1. Cu3PS4 [Pmn21], I substituting for S (site 2 of 3), 1 in 16: TASK net spin moment of the cell 1 μB, largest spin moment on one atom 0.196 μB
2. SrPd4Si [Pmma, orthorhombic], V_Si^0, 24-atom supercell, referenced to the pure elements: r²SCAN formation energy 2.5 eV
3. Ti4Fe2Ir4Pd2Zn3Ga [Fmm2, orthorhombic]: HSE (remark: doubtful: it includes the strain energy of another functional's geometry) energy of mixing from Ti2FeIr2PdZn2 and Ti2FeIr2PdGa2 in the P-4m2 structure -18.30 meV/atom
4. Hf4NbMoC2N4 [P1, triclinic]: HISS+SOC density of states within about 0.4 eV of the Fermi level 0.279 states/eV per atom
5. Sr3Al2Sn4 [C2/m, monoclinic]: GGA-PBEsol volume 29 Å³ per atom
6. RuPtNi2Al4(110) slab [P4mm, tetragonal], 8.5 Å thin film: HSE calculated band gap 0.0 eV
7. MgRu4FeGa2 [P4/mmm, tetragonal], Mg_Ga^0 (14-fold site), 32-site supercell: GGA-PBEsol (remark: not the ground state) mean outward shift of the defect site's first shell of neighbours 0.021 Å, largest shift of a host atom 0.049 Å
8. NaCuF3(001) slab [Pnma, orthorhombic], 5.4 Å thin film: r²SCAN surface energy 0.4 J/m²
9. MgLa2P2(101) slab [P4/mbm, tetragonal], 10.6 Å thin film: r²SCAN electron affinity 3.0 eV
10. Cd2B2O5 [P-1, triclinic], Cu_Cd (site 2 of 2), 1 out of 8: r²SCAN net spin moment of the cell 1 μB, largest spin moment on one atom 0.725 μB
11. Ti3VO8 [C222, orthorhombic]: r²SCAN magnetic moment 0.1 μB per atom
12. MgHfPt2SbAs [Fdd2, orthorhombic]: PET-OMAD-S (machine-learned potential) formation energy -0.8 eV per atom
13. Li3PS4 [I-42m, tetragonal]: TASK hole mass (harmonic mean over directions) 1.510 m_e
14. Pd5Au2Ag [Pbam]: DFT-LDA density of states within about 0.4 eV of the Fermi level 1.165 states/eV per atom
15. Nb14WRh [Cmmm]: r²SCAN density of states within about 0.4 eV of the Fermi level 1.038 states/eV per atom
16. LiBaPO4 [Cc, monoclinic], As_P, 1 out of 6: r²SCAN (remark: doubtful: two programs disagree under PBEsol) substitution energy 4.3 eV
17. Sn4S5 [I4/m], (001) surface, 11.1 Å film: DFT-LDA calculated band gap 0.0 eV
18. Ru6Al5P [Immm, orthorhombic]: GGA-PBEsol elastic Debye temperature 534.3 K
19. BaSr2S3 [Immm, orthorhombic], O_S (site 1 of 2), 1 out of 15: r²SCAN calculated widest gap near the Fermi level 2.707 eV, calculated gap between filled and empty levels 2.707 eV
20. Cs2NbClI5 [I4mm, tetragonal]: WC density of states within about 0.4 eV of the Fermi level 0.796 states/eV per atom
21. FeCoPt2(010) slab [Cm, monoclinic], 6.7 Å thin film: GGA-PBEsol density of states within about 0.2 eV of the Fermi level 0.998 states/eV per atom, spin polarisation near the Fermi level -51.69 %, largest spin moment on one atom 3.112 μB
22. La3RhAl3Sn2 [P-62m, hexagonal]: r²SCAN density of states within about 0.2 eV of the Fermi level 0.371 states/eV per atom
23. TiCrMnAl [F-43m, cubic]: GGA-PBEsol density of states within about 0.2 eV of the Fermi level 1.157 states/eV per atom, mean Fermi velocity 1.873 10⁵ m/s, spin polarisation near the Fermi level -44.96 %, shear modulus (Hill average) 83.59 GPa, Young's modulus (Hill average) 211.8 GPa, elastic constant C11 236.7 GPa
24. IrSi(010) slab [P21/c, monoclinic], 20.5 Å thin film: optB88-vdW work function 5.1 eV; vs experiment: IrSi (Pnma): work function 5.08 eV (photoemission in UHV)
25. Al7InP8 [P-3m1, trigonal]: PET-OMat-S (machine-learned potential) volume 17 Å³ per atom
26. Ca3Pd4Al4 [I-42m, tetragonal], Pt_Pd, 1 out of 12: SCAN+rVV10 density of states within about 0.4 eV of the Fermi level 0.457 states/eV per atom
27. K4AuCuAs2 [C2/m, monoclinic], Cd_Au, 1 out of 4: r²SCAN lattice constant a 7.777 Å, lattice constant b 10.00 Å, lattice constant c 5.907 Å, change in volume per atom 1.009 %
28. BaGd2PdO5(101) slab [P4/mbm, tetragonal], 6.5 Å thin film: GGA-PBEsol largest spin moment on one atom 6.852 μB
29. ScTe [P63/mmc], Se substituting for Te (site 2 of 2), 1 in 16: HSE density of states within about 0.4 eV of the Fermi level 0.472 states/eV per atom
30. Sr3InO [Pm-3m, cubic], Ga_In, 1 out of 8: AM05 density of states within about 0.4 eV of the Fermi level 0.639 states/eV per atom
31. Rb2AgBiCl6 [I4/m, tetragonal], Se_Cl (4-fold site), 1 out of 18: MACE-MPA-0+D3(BJ) (machine-learned potential) substitution energy 2.2 eV
32. TiAlMo12 [P2/m, monoclinic]: EAM (force field) transverse speed of sound in a polycrystal 3.333 km/s, elastic Debye temperature 440.3 K